DFT results

At the DFT-PBEsol level, HgScAu2Si2 in P-6m2 (+3% biaxial strain in the (0001) plane) shows a volume per atom of 18.3 Å^3/atom.
According to HSE06+D3(BJ), ordered BiSeI0.75Br0.25 in Cm has a volume per atom of 32.6 Å^3/atom.
At the MS-B86bl level, Ta3Ir2NiZnAl2 in Amm2 (remark: doubtful: the cell isn't fully relaxed) shows a volume per atom of 15.0 Å^3/atom.
At the DFT-PBEsol level, LiYSTe in P3m1 shows a volume per atom of 25.8 Å^3/atom.
At the r2SCAN+rVV10 level, In2Ga2P3Sb in Cmm2 shows a volume per atom of 24.7 Å^3/atom.
According to hybrid DFT (HSE06), LaBiO2Te in I4mm has a volume per atom of 21.1 Å^3/atom.
At the MACE-MPA-0 (machine-learned potential) level, tetragonal YNbO4 shows a volume per atom of 13.0 Å^3/atom. In the lab, YNbO4 (C2/c) shows a volume of 12.22 Å³/atom (diffraction).
At the HISS level, Zr2TiAu in P4/mmm shows a volume per atom of 20.1 Å^3/atom.
At the r2SCAN+D4 level, Sb2STe2 in C2/m shows a volume per atom of 30.1 Å^3/atom.
At the rVV10 level, α-AuO2F6 (at 1 GPa) shows a volume per atom of 12.7 Å^3/atom. In the lab, AuO2F6 (P-1) at ambient pressure shows a volume of 13.06 Å³/atom (diffraction).
According to DFT-PBEsol, ordered AlSnSe1.5S0.5 in Fmm2 (-4.5% uniaxial strain along [010]) has a volume per atom of 24.3 Å^3/atom.
At the PET-OMAD-S (machine-learned potential) level, TeO2 in C2 shows a volume per atom of 14.9 Å^3/atom. In the lab, TeO2 (P41212) shows a volume of 14.66 Å³/atom (diffraction).
At the SevenNet-0 (machine-learned potential) level, ZnIn2S2Se2 in C2 shows a volume per atom of 27.0 Å^3/atom.
At the r2SCAN+D3(BJ)-ATM level, MgPd2Ga in P63/mmc shows a volume per atom of 16.3 Å^3/atom.
According to MACE-MPA-0 (machine-learned potential), θ-MnN in I4/mmm (+2.4% biaxial strain in the (001) plane) has a volume per atom of 9.4 Å^3/atom.
According to PET-MAD-S 1.6 (machine-learned potential), Fr2AgGaF6 in Fm-3m has a volume per atom of 18.2 Å^3/atom.
At the hybrid DFT (HSE06) level, SrLiBi in P-6m2 shows a volume per atom of 30.3 Å^3/atom.
According to PET-OMat-S (machine-learned potential), SnCdSe2 in P-4m2 has a volume per atom of 34.1 Å^3/atom.
According to HSE06+D3(BJ), SnZrS2Te2 in Cm has a volume per atom of 26.1 Å^3/atom.
At the DFT (LDA) level, Ba2Zn2PSbF2 in P4mm shows a volume per atom of 20.8 Å^3/atom.
At the r2SCAN+SOC level, NbMoAg2Al4 in P-4m2 shows a volume per atom of 16.0 Å^3/atom.
According to HSE06+D3(BJ), ordered TaMo0.5W0.5S4 in P1 has a volume per atom of 17.3 Å^3/atom.
At the DFT (r2SCAN) level, wurtzite-kesterite Ag2ZnSiS4 (-1% uniaxial strain along [001]) shows a volume per atom of 20.8 Å^3/atom.
According to DFT-PBEsol, TaPd2Ga in P4/mmm has a volume per atom of 15.0 Å^3/atom.
According to DFT-PBEsol, ordered Ta0.5Nb0.5GeSi in C2/m has a volume per atom of 15.2 Å^3/atom.
At the vdW-DF-cx level, IrAl3 in Cmcm shows a volume per atom of 15.2 Å^3/atom.
At the DFT-PBEsol level, ordered Al0.5In0.5P in Cm shows a volume per atom of 22.7 Å^3/atom.
At the DFT (r2SCAN) level, TaMoAuPt in Pmmm shows a volume per atom of 16.1 Å^3/atom.
According to HSE12s, ordered NbAs0.125P0.875 in Cmm2 (+1.6% biaxial strain in the (010) plane) has a volume per atom of 16.1 Å^3/atom.
At the rMS-RPBEl level, Cs2Rb2AuIBr2 in Cmmm shows a volume per atom of 55.6 Å^3/atom.
At the DFT (r2SCAN) level, MgLi2SiSe4 in Pmn21 shows a volume per atom of 23.6 Å^3/atom.
At the PET-OMAD-S (machine-learned potential) level, RuRh3Al4 in P4/mmm shows a volume per atom of 13.1 Å^3/atom.